With MACE-MPA-0 (machine-learned potential), we obtain for In3O4 (Fd-3m) a lowest optical phonon at the zone centre (negative if imaginary) of 76.47 cm⁻¹.

Calculations on MnRuPtNi9 (P4mm) with PBE yield a net moment of 0.79 μB per atom.

With MACE-MPA-0 (machine-learned potential), we obtain for TiNbN2 (R-3m) a volume of 10.2 Å³ per atom.

Calculations on Na2LaYO4 (C2/m) ([100] axis strained uniaxially by -1%) with PBEsol yield a mean electron mass of 0.45 electron masses.

With PBEsol, we obtain for TiMoCo6 (P-6m2) (+2.4% isotropic strain within the (0001) plane) a calculated band gap of 0.00 eV.

Calculations on Ga2AlSb3 (Imm2) with PBE yield a mean electron mass of 0.03 electron masses.

Calculations on Ga4PAs2Sb (Cm) with GFN1-xTB (tight binding) yield a volume of 24.8 Å³ per atom.

With rev-vdW-DF2, we obtain for VSeTe (P-3m1) a volume of 22.8 Å³ per atom.

With PBEsol, we obtain for hcp Co (P63/mmc) an elastic constant C13 of 128.4 GPa, an elastic constant C33 of 466.6 GPa, an elastic constant C44 of 111.8 GPa, a largest spin moment on one atom of 1.655 μB, a Poisson's ratio (Hill average) of 0.284 and a longitudinal speed of sound in a polycrystal of 6.565 km/s. As measured, it has a C13 of 101.9 GPa (hcp, single crystal, 73 K), a C33 of 358 GPa (hexagonal, single crystal, 298 K, adiabatic), a C44 of 75.5 GPa (hexagonal, single crystal, adiabatic), an ordered moment of 1.71 μB (powder, for Co), a Poisson's ratio of 0.32 (α (hexagonal)) and a longitudinal speed of sound of 5.73 km/s (298 K).

Calculations on Ta2W3MoC6 (Cm) with PET-OMat-S (machine-learned potential) yield a lowest optical phonon at the zone centre (negative if imaginary) of 129.4 cm⁻¹.

With LDA, we obtain for PtNi2 (C2/m) a net moment of 0.56 μB per atom.

With PET-MAD-S 1.6 (machine-learned potential), we obtain for ordered Sn0.5Si0.5O2 (Pmn21) (+2.4% biaxial strain in (001), no Poisson relaxation) an energy relative to the unstrained cell of 19.95 meV/atom and a mean in-plane stress, positive in tension of 12.76 GPa.

Calculations on HfSi3O8 (Fmm2) with PBEsol yield a density of 2.646 g/cm³, a mean distance to the nearest neighbour of 1.642 Å, a lattice constant a of 5.462 Å and a lattice constant b of 12.96 Å.

Calculations on NaLaZr2O6 (P4/mmm) with PBEsol (remark: doubtful) yield a mean electron mass of 0.58 electron masses.

With LDA, we obtain for SnSi5 (P3m1) (remark: without LO-TO splitting) a top optical phonon of 495 cm⁻¹.

Calculations on Mg4ZnS2Te3 (R3m) with PBE yield a volume of 28.6 Å³ per atom.